## CuAlCr4S8 [F-43m], neutral S vacancy (next to 3 Cr and 1 Cu), 28-atom cell, from the pure elements
PBE results
formation energy E$_f$: 3.00 eV

## Zr$_4$Hf$_3$ON$_6$ [P1, #1], distant dopant pair
r2SCAN results
mean density of states in a window of roughly ±0.4 eV centred on E$_F$: 0.313 states/eV per atom

## SnGeSi$_{10}$ [Pm, #6]
PBEsol results
E$_{form}$: 0.05 eV atom⁻¹

## (010) NiPdCoFe$_3$ surface [Cm, #8], 7.2 Å slab
PBEsol results
net magnetization: 1.84 μB/atom

## Li2Ga [Cmcm], neutral Li vacancy (8-fold site), 36-atom cell
r2SCAN results
mean density of states in a window of roughly ±0.4 eV centred on E$_F$: 0.251 states/eV per atom

## ordered Si$_{0.75}$Ge$_{0.25}$C [P$\bar{4}$3m, #215], Sb atom occupying a Ge lattice site (SbGe), 1/4 substitution
PBE results
remark: doubtful
energy of substitution: 3.06 eV

## Mg2SnS3 [Immm], neutral S vacancy (site 2 of 2), 30-atom cell, from the pure elements
PBE results
remark: doubtful: it includes the strain energy of another functional's geometry
formation energy E$_f$: 2.90 eV

## (010) ordered NaBiS$_{1.5}$Te$_{0.5}$ surface [Cm, #8], 10.4 Å slab
PET-MAD-S 1.6 (machine-learned potential) results
surface formation energy: 0.50 J/m^2

## orthorhombic PdSe2 [Pbca], (100) surface, 12.6 Å film
PBEsol results
work function: 5.09 eV
experimental value: PdSe2 (puckered pentagonal layered, Pbca): work function = 4.88 eV (film, 20 layers, Kelvin probe force microscopy)

## (100) D022-Ga$_3$Ti surface, 7.5 Å slab
r2SCAN results
work function: 4.48 eV

## zinc-blende HgSe [F-43m], (110) surface, 4.4 Å film
PBE+D3(BJ) results
ionization potential: 5.41 eV
experimental value: HgSe (F-43m): ionisation energy = 5.8 eV (photoelectric threshold)

## LaLuO3 [P3m1]
MACE-MPA-0 (machine-learned potential) results
volume: 14.7 A^3/atom